* KFeFCl2 (P4/mmm), Br substituting for F, 1 in 6: GGA-PBEsol calculated maximum gap around the Fermi energy 1.264 eV, calculated gap between the highest occupied and lowest unoccupied levels 0.162 eV
* Cd4SSe3 (Pmm2), Al substituting for Cd (next to 1 S and 3 Se), 1 in 16: GGA-PBEsol calculated maximum gap around the Fermi energy 0.587 eV, calculated gap between the highest occupied and lowest unoccupied levels 0.000 eV
* indium gallium antimonide InGa5Sb6 (#146): HSE calculated maximum gap around the Fermi energy 0.533 eV, calculated gap between the highest occupied and lowest unoccupied levels 0.533 eV
* cotunnite (lead chloride), point defect Tl_Pb, 1 in 8: TASK calculated maximum gap around the Fermi energy 4.064 eV, calculated gap between the highest occupied and lowest unoccupied levels 0.483 eV [expt.: undoped PbCl2 (orthorhombic, Pnma): band gap 4.88 eV (298 K)]
* cinnabar-type mercury selenide: r2SCAN+D3(BJ) calculated maximum gap around the Fermi energy 1.137 eV, calculated gap between the highest occupied and lowest unoccupied levels 1.137 eV [expt.: HgSe (F-43m): band gap 0.0 eV (zero-gap material)]
* hexagonal InGaO3 (P63/mmc), Ni substituting for In, 1 in 6: GGA-PBEsol (remark: doubtful) calculated maximum gap around the Fermi energy 0.912 eV [expt.: undoped InGaO3 (β-Ga2O3 type, C2/m): band gap 3.3 eV (approximate)]
* 2H beta-gallium selenide, point defect Nb_Se, 1 in 16: HSE06+D3(BJ) calculated maximum gap around the Fermi energy 0.233 eV, calculated gap between the highest occupied and lowest unoccupied levels 0.233 eV, net μ_spin per cell 1 μB, maximum site-projected spin moment 0.790 μB [expt.: undoped GaSe (P63/mmc): band gap 2.0 eV]
* Ge4 S3 Se4 Sn3 (#8): r²SCAN (remark: doubtful: it relaxed to a cell whose proportions differ from the given one's by over 8%) calculated maximum gap around the Fermi energy 0.200 eV, calculated gap between the highest occupied and lowest unoccupied levels 0.200 eV
* Cd2 Mg2 Se3 Te1 (#5), point defect Cu_Cd, 12.5% Cu: TASK calculated maximum gap around the Fermi energy 2.561 eV, calculated gap between the highest occupied and lowest unoccupied levels 0.171 eV
* radium zirconium tin oxide Ra2ZrSnO6 (#225), point defect K_Ra, 1 in 8: TASK calculated maximum gap around the Fermi energy 5.058 eV, calculated gap between the highest occupied and lowest unoccupied levels 0.000 eV
* magnesium vanadium oxide MgVO3 (#63), point defect Sb_V, 1 in 6: HSE (remark: doubtful) calculated maximum gap around the Fermi energy 1.479 eV
* Te4O9 (R-3): DSH calculated maximum gap around the Fermi energy 4.196 eV, calculated gap between the highest occupied and lowest unoccupied levels 4.196 eV
* Cu2 Se2 Si1 Te2 Zn1 (#5): HISS+SOC calculated maximum gap around the Fermi energy 1.716 eV, calculated gap between the highest occupied and lowest unoccupied levels 1.716 eV
* calcite-type iron borate, point defect Zn_Fe, 1 in 8: DD-RSH-CAM calculated maximum gap around the Fermi energy 4.292 eV, calculated gap between the highest occupied and lowest unoccupied levels 0.000 eV, net μ_spin per cell 4 μB, maximum site-projected spin moment 4.430 μB
* barium titanium manganese oxide Ba3Ti2MnO9 (#164), point defect O_i^×, 45-atom cell: HSE calculated maximum gap around the Fermi energy 2.743 eV, calculated gap between the highest occupied and lowest unoccupied levels 2.743 eV, net μ_spin per cell 9 μB, maximum site-projected spin moment 2.750 μB
* KBrF4 (I4/mcm), Na substituting for K, 1 in 4: HSE calculated maximum gap around the Fermi energy 5.213 eV, calculated gap between the highest occupied and lowest unoccupied levels 5.213 eV
* cesium manganese bismuth chloride CsMnBiCl6 (#149), point defect Bi_i^×, 27-atom cell: DSH calculated maximum gap around the Fermi energy 3.227 eV, calculated gap between the highest occupied and lowest unoccupied levels 3.227 eV, net μ_spin per cell 14 μB, maximum site-projected spin moment 4.671 μB
* Fr2PtTe2 (Immm): HSE calculated maximum gap around the Fermi energy 1.683 eV, calculated gap between the highest occupied and lowest unoccupied levels 1.683 eV
* K4CdBi2 intermetallic (#166), point defect V_Cd^×, 28-atom cell: r2SCAN+D4 calculated maximum gap around the Fermi energy 0.332 eV, calculated gap between the highest occupied and lowest unoccupied levels 0.274 eV
* RbCu2Br3 (Cmcm), neutral Cu interstitial, 24-atom cell: r2SCANh calculated maximum gap around the Fermi energy 1.245 eV, calculated gap between the highest occupied and lowest unoccupied levels 0.569 eV, net μ_spin per cell 1 μB, maximum site-projected spin moment 0.196 μB
* rhenium gallium silicide ReGaSi (#129), point defect Zn_Ga, 1 in 16: HSE calculated maximum gap around the Fermi energy 0.604 eV, calculated gap between the highest occupied and lowest unoccupied levels 0.000 eV
* magnesium orthosilicate (#122): HSE calculated maximum gap around the Fermi energy 6.216 eV, calculated gap between the highest occupied and lowest unoccupied levels 6.216 eV [expt.: Mg2SiO4 (forsterite, Pnma): optical gap 7.5 eV (single crystal, onset of absorption, possibly excitonic, band gap may be higher, optical transmission)]
* hexagonal GeSb4Te7 (P-3m1): HSEsol calculated maximum gap around the Fermi energy 0.511 eV, calculated gap between the highest occupied and lowest unoccupied levels 0.511 eV [expt.: GeSb4Te7 (amorphous): optical gap 0.5 eV (film, optical transmission)]
* H2 O10 U3 (#2), point defect N_O (site 5 of 5), 1 in 20: HSE calculated maximum gap around the Fermi energy 2.032 eV, calculated gap between the highest occupied and lowest unoccupied levels 1.853 eV, net μ_spin per cell 1 μB, maximum site-projected spin moment 0.484 μB